First-principles data

Compound, Symmetry, Case, Theory, Result, observed
Sn15Cd16CrAs24P8, "P1, No. 1", -, r²SCAN+rVV10, maximum local moment m_max 2.43 μB; magnetization 0.00 T; ferromagnetic stabilization energy relative to the lowest competing magnetic order -3 meV per magnetic atom, -
Ta3C2, "R-3m, No. 166", -, r²SCAN, formation enthalpy -0.7 eV atom⁻¹, -
(130)-oriented GaZr4N2 surface, "Cmcm, No. 63", -, RPBE, H adsorption energy (RPBE) -1.223 eV, -
UFeGa5, P4/mmm, (001) surface, r²SCAN, WF 4.1 eV, -
chalcopyrite magnesium silicon diphosphide, -, -, HSE06, calculated minimum direct band gap 1.96 eV, "band gap 2.34 eV (chalcopyrite, UV-vis-NIR transmittance)"
NiPdTe, P4/nmm, -, r²SCAN, volume per atom 17 A^3/atom, -
molybdenum monophosphide (MoP), "P-6m2, No. 187", (10-11) surface, r²SCAN, r2SCAN-calculated energy of nondissociative adsorption of CH4 -0.16 eV, -
Hg19As10Br18, "P-1, No. 2", -, r²SCAN+rVV10, calculated E_gap 1.4 eV, -